DFT results

As measured, SrCl2 (Fm-3m) has a volume of 28.23 Å³/atom (diffraction). fluorite-type SrCl2 (Fm-3m) was studied in DFT (r2SCAN), where its average volume per atom equals 28.5 Å³/atom.

orthorhombic Cr8B (Pmmm, No. 47) was studied in DFT (r2SCAN), where its average volume per atom equals 12.0 Å³/atom.

monoclinic ScFe3O6 (C2/c, No. 15) was studied in r²SCANh, where its average volume per atom equals 11.2 Å³/atom.

Within r²SCAN+rVV10, RbAgSnBi2 (Pnma) is found to have an average volume per atom of 33.0 Å³/atom.

Within DFT (r2SCAN), triclinic InZn2N (P1, No. 1) is found to have an average volume per atom of 15.2 Å³/atom.

triclinic Sn4Si (P-1, No. 2) was studied in DFT (r2SCAN), where its average volume per atom equals 31.7 Å³/atom.

Within DFT-PBEsol, hexagonal Re3WZr2 (P63/mmc, No. 194) is found to have an average volume per atom of 17.4 Å³/atom.

triclinic AsF6B (P-1, No. 2) was studied in r²SCAN+rVV10, where its average volume per atom equals 14.4 Å³/atom.

Within r²SCAN+rVV10, trigonal CrMnZnTe3 (P3m1, No. 156) is found to have an average volume per atom of 25.1 Å³/atom.

Within r²SCAN+U+rVV10, triclinic MoCoOF5 (P1, No. 1) is found to have an average volume per atom of 12.7 Å³/atom.

monoclinic W7Ag26O34 (C2, No. 5) was studied in hybrid DFT (HSE06), where its average volume per atom equals 19.1 Å³/atom.

rhombohedral Rh2AlFeO6 (R3, No. 146) was studied in r²SCAN+U, where its average volume per atom equals 10.0 Å³/atom.